compound; space group; case; functional; volume [Å³ per atom]; lab value
GeClF3; Cmc21; at 4 GPa; HSE06+D3; 16; -
tetragonal Ba4PBiO; I4mm; -; r²SCAN; 35; -
B2 NiGa; Pm-3m; -; rev-vdW-DF2; 12; volume = 12.09 Å³/atom (diffraction)
SiAsH6F; R3m; -; PET-OMat-S+D3(BJ) (machine-learned potential); 15; -